Computed values

MgPd9Cu2 (P4/mmm, no. 123), neutral vacancy on the Cu sublattice (VCu), 48 atoms per supercell
functional: HSE06
density of electronic states g(E) within roughly 0.4 eV on either side of the Fermi level: 0.663 states/eV per atom

BaCa3Pd (P6_3/mmc, no. 194)
functional: PET-MAD-S 1.6 (machine-learned potential)
V/N: 39.8 A^3/atom

alpha-V2O5, Ni substituting for vanadium (Ni_V), on 1 of 8 sublattice sites
functional: RS-DDH
calculated maximum gap around the Fermi energy: 2.565 eV
calculated E_LUMO − E_HOMO: 2.565 eV
M_tot per cell: 1 Bohr magnetons
largest local magnetic moment (spin contribution): 0.941 Bohr magnetons
measured: undoped V2O5 (orthorhombic Pmmn): optical gap 2.08 eV (powder, 300 K, UV-vis diffuse reflectance)

Nb11Mo (Cmmm), (010) surface, 6.9 Å film
functional: BEEF-vdW
density of electronic states g(E) within roughly 0.2 eV on either side of the Fermi level: 1.324 states/eV per atom

Hf2Zr2S7Se (Cm, no. 8), isolated sheet, N = 2 layers
functional: HSE06+D3(BJ)
calculated direct gap E_g,dir: 1.717 eV

VRh8, (100)-oriented film, approximately 8 Å thick, {110} in cubic notation, with nickel replacing the outermost rhodium
functional: PBEsol
work function: 4.61 eV

Sc3Hf3MnSe2 (P-62m)
functional: MACE-MPA-0 (machine-learned potential)
remark: doubtful: it relaxed to a cell whose proportions differ from the given one's by over 8%
C44: 58.97 GPa
highest Γ-point phonon frequency of the simulation cell: 196.3 cm^-1
Poisson's ratio (Hill): 0.306
polycrystalline longitudinal elastic wave velocity v_l: 4.139 km s⁻¹
polycrystalline transverse sound velocity: 2.189 km s⁻¹
Debye temperature from elastic constants: 270.6 K

Co2Pt2NiAl (P4mm), (110) surface, 3.8 Å film
functional: PBEsol
work function: 4.97 eV

Sc3AlGe2Se2 (I4/mmm)
functional: SevenNet-0 (machine-learned potential)
highest Γ-point phonon frequency of the simulation cell: 340.0 cm^-1

TiVMoPt (F-43m)
functional: PET-MAD-S 1.6 (machine-learned potential)
remark: without LO-TO splitting
top zone-centre optical mode: 255 cm^-1

Hf2VC3 (I4/mmm), (110) surface, 9.0 Å film
functional: PET-OMAD-S (machine-learned potential)
surface energy: 1.56 J m⁻²

Pd2P (Fm-3m, no. 225), (111) surface plane, t_film = 19.6 Å
functional: r2SCAN
surface energy: 0.82 J m⁻²

CrZnSF5 (P1, no. 1), neutral interstitial O atom (O_i), 32-atom supercell, referenced to the pure elements
functional: HSE06
formation energy E_f: -1.82 eV

Sb2Se3 (P21/m), Br substituting for Se (site 3 of 3), 1 in 24
functional: r2SCAN-L
remark: doubtful: it includes the strain energy of another functional's geometry
substitution energy: -0.62 eV

TiNb5Al2C4 (P3m1, no. 156), Zr substituting for Nb (ZrNb) (site 2 of 5), on 1 of 20 sublattice sites
functional: r2SCAN
density of electronic states g(E) within roughly 0.4 eV on either side of the Fermi level: 0.321 states/eV per atom

PdAu4In (C2/m), (100) surface, 8.7 Å film
functional: LDA
remark: doubtful: it includes the strain energy of another functional's geometry
surface energy: 1.67 J m⁻²

Pt2Cu3Al4 (P2/m), neutral B interstitial, 36-atom cell, from the pure elements
functional: r2SCAN
formation energy E_f: 0.91 eV

MgBeZnTe3 (P3m1, no. 156)
functional: MS0
conduction-band effective mass: 0.16 mₑ

Ca6HfSe6S2 (I4/mmm, no. 139)
functional: PET-OMAD-S (machine-learned potential)
polycrystalline transverse sound velocity: 2.823 km s⁻¹
Debye temperature from elastic constants: 315.2 K

Pd3NiGe4 (Pm, no. 6), neutral vacancy on the Pd sublattice (VPd) (site 2 of 3), 32-atom supercell, referenced to the pure elements
functional: LDA
remark: doubtful: it includes the strain energy of another functional's geometry
formation energy E_f: 1.76 eV

B5N4As (Imm2, no. 44), Si substituting for B (SiB) (next to 4 N), on 1 of 25 sublattice sites
functional: PBEsol
remark: doubtful: the cell isn't fully relaxed
density of electronic states g(E) within roughly 0.4 eV on either side of the Fermi level: 0.051 states/eV per atom

LaCu2GaSn (P4/nmm, no. 129), neutral Ga-on-Sn antisite (GaSn), 30 atoms per supercell
functional: r2SCAN+SOC
density of electronic states g(E) within roughly 0.4 eV on either side of the Fermi level: 0.439 states/eV per atom

LaI2 (Cm), neutral La vacancy, 36-atom cell
functional: r2SCAN+D3(BJ)
average nearest-neighbor outward relaxation at the defect site: 0.034 angstrom
maximum atomic displacement in the host lattice: 0.172 angstrom

Ag7Cu2 (R-3, no. 148), (0001) surface plane, t_film = 13.6 Å
functional: HISS
work function: 4.40 eV